Benchmark for C6H12Cl2CuN4O4 (P21/c)

Volume. In the lab it is 10.05 Å³/atom (100 K, diffraction). Calculations give 9.76 Å³/atom with r2SCAN+rVV10.